| formula | space group | case | expt. | theory | remark | result |
|---|---|---|---|---|---|---|
| U2GaAl3 | R-3m | (11-20) surface | - | r²SCAN | - | surface energy per unit area 1.46 J/m^2 |
| CuInSnS4 | I-4 | - | CuInSnS4 (I-4): band gap = 1.4 eV (nanostructure, UV-vis absorption) | HSE | - | calculated energy band gap 1.82 eV |
| Pd$_2$Sr$_2$Sb (20$\bar{1}$) surface | C2/c | - | - | r²SCAN+rVV10 | - | work function φ 3.19 eV |
| TaGdO$_4$ | P2/c | - | - | r²SCAN+rVV10 | - | degree of elongation of the equilibrium particle shape 1.37; flatness of the equilibrium crystal shape 1.14; percentage of total facet area from the dominant form in the equilibrium morphology 42 %; area-weighted mean surface energy from the Wulff construction 1.239 J/m^2; formation energy E$_f$ of 5 nm NPs -3.445 eV/atom; ECS sphericity 0.89 |
| ZrHf$_2$C$_2$ | C2/m | - | - | r²SCAN | - | mass per unit volume 10.33 g/cm³; energy above the lowest-energy combination of other phases 1 meV/atom; energy of cohesion 7.68 eV/atom; N(E$_F$) 0.35 per eV per atom |
| ordered GeTe$_{0.875}$Se$_{0.125}$ (11$\bar{2}$0) surface | R3m | - | - | band alignment in G0W0 (on r²SCAN's bands) | - | G0W0 ionization potential 5.02 eV; E$_{vac}$ − E$_{CBM}$ (G_0W_0) 4.41 eV |
| PdRu$_3$Nd$_2$ | R$\bar{3}$m | - | - | r²SCAN | 4f moments left out | magnetic moment per atom 0.00 Bohr magnetons per atom |
| VKOF$_4$ (010) surface | P2$_1$/c | - | - | r²SCAN | - | IP 8.91 eV |
| VNiLiO$_4$ | Imma | - | - | HSE | - | heat of formation -2.19 eV/atom |
| Ru$_2$Sc$_3$Li | P4/mmm | V$_\text{Sc}$[0] | - | r²SCAN | - | total magnetic moment change ΔM upon vacancy formation 0.00 μB |
| Bi$_2$La$_4$Te | P4/mmm | - | - | r²SCAN+rVV10 | - | heat of formation -1.11 eV/atom |
| Sn$_3$Bi$_2$Te$_6$ | R$\bar{3}$m | - | - | HSE06+D3 | - | heat of formation -0.29 eV/atom |
| Ti2CO | R-3m | (10-17) surface | - | r²SCAN | - | work function φ 3.33 eV |
| U$_2$CaSrO$_8$ | R$\bar{3}$m | - | - | PBE0 | - | calculated energy band gap 4.53 eV |
| Sr2Fe2OSe2F2 | I4/mmm | interstitial Al | - | r²SCAN | with the framework broken | single-atom aluminum binding energy in the host -1.65 eV |
| Au$_9$Ge$_2$O$_{11}$N | P1 | - | - | r²SCAN | - | mean atomic volume 15.4 Å^3/atom |
| HfNb2C3 | Immm | - | - | r²SCAN | - | bulk modulus B 291 GPa |
| AlFeTm | Amm2 | - | - | r²SCAN | - | mean atomic volume 17.7 Å^3/atom |
| ordered CdTe$_{0.8}$Se$_{0.2}$ | P3m1 | - | - | r²SCAN+rVV10 | - | shear modulus μ 13 GPa; Young's modulus 36 GPa |
| Al7BN8 | Cm | interstitial N | - | r²SCAN, against HSE06's band edges | - | donor depth below E$_c$ 3.61 eV; acceptor ionisation energy (E$_A$ − E$_V$) 2.66 eV; deepest defect level measured from the nearest band edge 2.43 eV |
| Sn$_3$Sr$_9$O$_2$ | P$\bar{3}$m1 | Li$_\text{i}$ | - | the study of a defect (r²SCAN, against HSE06's band edges) | - | ΔH$_f$ of the defect at E$_F$ = E$_{VBM}$ + E$_g$/2 in its most favorable growth limit 1.07 eV; interstitial formation energy at mid-gap (elemental reference) 1.06 eV |
| V$_2$CuO$_6$ | P$\bar{1}$ | element: Cu | - | PBEsol+U+V | - | mean U_LR 10.05 eV; average metal–ligand intersite Hubbard V from linear response 1.52 eV; fraction of d character at the top of the valence band in PBEsol+U+V 5 % |
| ThCr2Si2-type Co$_2$BaAs$_2$ | - | double counting: fixed, kelvin: 600 | - | r²SCAN+DMFT at 600 K with a fixed double counting | - | magnetic-ion character at the poorer band edge in DMFT, set to 0 if gapless or if a wide band determines the gap 0.00 % |
| PbCa$_2$O$_4$ | Pbam | - | - | r²SCAN+rVV10 | - | magnetic moment per atom 0.00 Bohr magnetons per atom |